Computed values

DFT-PBE gives nickel a c12 of 158.3 GPa, a c44 of 128.3 GPa, a maximum local spin moment of 0.627 Bohr magnetons, a Poisson's ratio from the Hill-averaged bulk and shear moduli of 0.296, a polycrystalline longitudinal elastic wave velocity v_l of 5.984 km/s and a transverse acoustic velocity v_T in polycrystalline form of 3.223 km/s. Experimentally, it has a C12 of 151 GPa, a C44 of 124.2 GPa (single crystal, 300 K), an ordered moment of 0.6 μB (fcc, for Ni, 0 K, neutron diffraction), a Poisson's ratio of 0.31 (fcc), a longitudinal speed of sound of 5.79 km/s and a transverse speed of sound of 2.96 km/s (293 K, isotropic solid).
GLLB-SC gives orthorhombic GeSiO₄ (Fmmm) (P = 16 GPa) an effective mass of electrons of 0.66 m0.
MEAM (force field) gives cubic Fe₃Mn (Pm3̄m) (+0.5% (001) biaxial strain) a lowest optical phonon frequency at Γ (imaginary shown as negative) of 128.5 cm⁻¹.
PBE+U predicts that tetragonal Sn₂FeTlO₆ (P4mm) has a unit-cell parameter a of 5.420 angstrom and a unit-cell parameter c of 5.079 angstrom.
DFT (LDA) predicts that monoclinic Rb₂GeSe₃ (C2/m) has an effective mass of electrons of 0.88 m0.
r2SCAN+D3(BJ) gives InGaSe2 (P3m1) (-0.75% biaxial strain in the (0001) plane) an effective mass of electrons of 0.14 m0.
HSE06@PBE gives ZnTe (F-43m) (+0.75% biaxial strain in the (001) plane) a computed direct gap E_g,dir of 2.123 eV. When unstrained ZnTe (F-43m) is measured, the band gap is 2.39 eV (2 K).
TPSS gives tetragonal niobium arsenide (I4₁md) (+1.2% uniaxial deformation along [001]) a computed energy gap of 0.0 eV. Measurements on unstrained NbAs (I41md) find a band gap of 0 eV (metallic, no gap).
DFT-PBEsol predicts that orthorhombic PbRbI₂Br (Pmmm) (initial structure: P21/m) has an average volume per atom of 43 Å³ per atom.
MACE-MPA-0 (machine-learned potential) gives CdCoSe2 (Cm) a bulk modulus of 35 GPa.
DFT (r2SCAN) predicts that cubic gold diantimonide (Fm3̄m) has an electronic density of states near the Fermi level (within about 0.2 eV) of 0.338 states/eV per atom and a Fermi-surface average of v_F of 11.25 10⁵ m/s.
DFT-PBE gives BaCaZr2O6 (P4/mmm) (on the lattice of BaSrZr2O6) a computed energy gap of 3.3 eV.
hybrid DFT (HSE06) predicts that trigonal LiPOS (P3m1) (cell parameters taken from LiVOS) has a computed energy gap of 0.8 eV.
DFT-PBEsol gives Bi2Pd (I4/mmm) (-2.4% biaxial strain in the (001) plane) an electronic density of states near the Fermi level (within about 0.2 eV) of 0.400 states/eV per atom and a Fermi-surface average of v_F of 9.144 10⁵ m/s.
RPBE predicts that Ba2Ag2CSe (P-6m2) (at 0.5 GPa) (remark: doubtful) has an electronic density of states near the Fermi level (within about 0.2 eV) of 0.083 states/eV per atom.
DFT (r2SCAN) gives hexagonal Hg₂Th (P6₃/mmc) an average volume per atom of 26 Å³ per atom. As measured, it has a volume of 25.12 Å³/atom (diffraction).
PBE+D3(BJ) predicts that trigonal WTaSSe₃ (P3m1) has a bulk modulus of 57 GPa.
DFT-PBE predicts that β-silicon nitride (+2.4% uniaxial deformation along [11̄00]) has a directional harmonic mean hole mass ⟨1/m_h*⟩⁻¹ of 1.084 m0, a total energy per atom referenced to zero strain of 5.978 meV per atom and an axial stress under uniaxial loading (tensile positive) of 7.668 GPa.
LAK predicts that monoclinic Zn₃MgS₄ (Pm) (remark: doubtful: it includes the strain energy of another functional's geometry) has a ΔH_f of -1.3 eV atom⁻¹.
PET-OMAD-S (machine-learned potential) predicts that trigonal InGa₂P₂Sb (P3m1) has a ΔH_f of -0.2 eV atom⁻¹.
r2SCAN+D3(BJ)-ATM gives GaS (P63mc) (remark: without LO-TO splitting) a highest Γ-point phonon frequency of 366 cm⁻¹. Experiment gives GaS (layered hexagonal, P63/mmc) a highest zone-centre phonon of 359 cm⁻¹ (Raman spectroscopy).
DFT-PBEsol gives hexagonal tungsten mononitride (P6₃mc) an electronic density of states near the Fermi level (within about 0.2 eV) of 0.673 states/eV per atom and a Fermi-surface average of v_F of 3.993 10⁵ m/s.
PBE+D3 predicts that wurtzite magnesium oxide (applied [112̄0]–[11̄00] shear of +4.5%) has an orientationally averaged electronic relative permittivity ε_r,∞ of 3.013 and a n_avg (long-wavelength limit, mean over directions) of 1.736. In experiments on unstrained MgO (Fm-3m), the refractive index is 1.66 (polycrystal, at 4300 nm, hot-pressed). In experiments on unstrained MgO (rocksalt, Fm-3m), the electronic permittivity is 2.95 (single crystal, 295 K, infrared reflectance).
DFT (LDA) gives chalcopyrite silver gallium selenide (remark: without LO-TO splitting) a highest Γ-point phonon frequency of 248 cm⁻¹. Measurements on it find a highest zone-centre phonon of 252 cm⁻¹ (by infrared spectroscopy).
DFT-PBEsol predicts that Mg3Na2P2S (P4/mmm) (-2.4% biaxial strain in the (001) plane, other dimensions held) (remark: without LO-TO splitting) has a highest Γ-point phonon frequency of 399 cm⁻¹.
MACE-MPA-0 (machine-learned potential) predicts that hexagonal Be₂HgS₃ (P6₃mc) (remark: without LO-TO splitting) has a highest Γ-point phonon frequency of 595 cm⁻¹.
rev-vdW-DF2 gives hexagonal ReNbS₄ (P6̄m2) an electronic density of states near the Fermi level (within about 0.2 eV) of 0.764 states/eV per atom.
DFT (r2SCAN) gives orthorhombic Ni₃FeB₂ (Fmm2) (remark: not the ground state) an electronic density of states near the Fermi level (within about 0.2 eV) of 0.579 states/eV per atom, a spin polarization around the Fermi energy of -43.43 % and a maximum local spin moment of 2.648 Bohr magnetons.
DFT-PBE gives hexagonal PbC₆ (P6/mmm) a ΔH_f of 0.1 eV atom⁻¹.
DFT-PBEsol gives orthorhombic NiRu₅Ge₃Si₃ (Imm2) (+2.4% uniaxial deformation along [010]) a computed energy gap of 0.0 eV.
DFT (LDA) gives CuP2SbSe6 (C2) (remark: doubtful: it includes the strain energy of another functional's geometry) a ΔH_f of -0.1 eV atom⁻¹.
DFT-PBEsol predicts that Mg7La (P4/mmm) (-2% biaxial strain in the (001) plane) has an ε_⊥ (normal to the (001) plane) of 2.320 %.